Simulation summary

compound & space group & experimental value & theory & ΔE_f [eV/atom] \\
\hline
Mn2Al3Si3O11(OH)3 & P21/m & - & DFT-LDA & -2.61 \\
strontium magnesium tin selenide SrMgSnSe4 & Fdd2 & - & HSE06 hybrid DFT & -1.24 \\
KH & Fm-3m & formation enthalpy = -57.7 kJ/mol (fcc) & AM05 & -0.17 \\
perovskite KCoF3 & - & - & PBE+U & -2.66 \\
Cr2GeC MAX phase & P63/mmc & - & r2SCAN meta-GGA & -0.04 \\
rhombohedral BiI3 & - & formation enthalpy = -151 kJ/mol (298 K) & DFT (PBEsol) & -0.44 \\
CoPS3 & C2/m & - & vdW-DF2 & -0.24 \\
barium yttrium gallium telluride Ba2YGaTe5 & Cmc21 & - & DFT (PBEsol) & -1.30 \\
polydymite (Ni3S4) & - & formation enthalpy = -0.446 eV/atom (298 K) & MACE-MPA-0 (a learned potential that was trained on PBE), at its own relaxed structure and not DFT's & -0.37 \\
bowieite (Rh2S3) & - & formation enthalpy = -262.47 kJ/mol (298 K) & LAK & -0.63 \\
In2BP3O12 & P63/m & - & vdW-DF-cx & -2.16 \\
bismuth tungsten oxide Bi2WO6 & Pca21 & formation enthalpy = -1441 kJ/mol (oxide-melt solution calorimetry) & LAK & -1.90 \\